We ran DFT (r2SCAN) on rock-salt aluminium nitride and found that its Poisson's ratio (Hill) is 0.161, its v_L (polycrystal) is 12.06 km/s, its shear sound speed (polycrystalline) is 7.661 km/s and its Debye characteristic temperature from elastic data is 1244 K. As measured, AlN (P63mc) has a Poisson's ratio of 0.25 (ceramic, 298 K), a longitudinal speed of sound of 11 km/s and a transverse speed of sound of 6.4 km/s (from the single-crystal elastic constants). As measured, AlN (hexagonal, P63mc) has a Debye temperature of 903 K (from elastic constants, from single-crystal elastic constants).

We ran DFT-PBE on NbW6 (C2/m) (+3% biaxial strain in the (001) plane) and found that its a-axis length is 18.97 Å, its b-axis length is 4.658 Å, its unit cell dimension c is 2.706 Å, its D_calc is 16.71 g/cm³, its mean nearest-neighbor separation is 2.706 Å and its shortest Nb–neighbor distance in the first coordination shell is 2.706 Å.

When InVC2 (indium vanadium carbide) (R3m, No. 160) ((11-20) plane strained biaxially by +4.5%) is calculated with DFT-PBE, the calculated band gap is 0.40 eV.

We ran DFT (r2SCAN) on Zr5C2N3 (C2/m, No. 12) and found that its ΔE_f is -1.68 eV/atom.

When Sc3BPb (Pm-3m) is calculated with revTPSS, the V/N is 20.2 A^3/atom. Experiment gives it a volume of 19.75 Å³/atom (diffraction).

We ran DFT (LDA) on NaK3S2 (sodium potassium sulfide) (Fd-3m, No. 227) and found that its m_e* is 0.30 m0.

We ran DFT-PBE on LuIn2GaO6 (lutetium indium gallium oxide) (P-6m2, No. 187) (remark: without LO-TO splitting) and found that its maximum zone-center phonon frequency (no LO-TO splitting) is 651 cm⁻¹.

We ran DFT-PBEsol on HfGeSi2O8 (C2/m) and found that its lowest optical-branch frequency at the BZ center (negative for an imaginary mode) is 80.74 cm⁻¹, its average high-frequency dielectric constant is 4.171 and its isotropically averaged refractive index n(λ → ∞) is 2.042.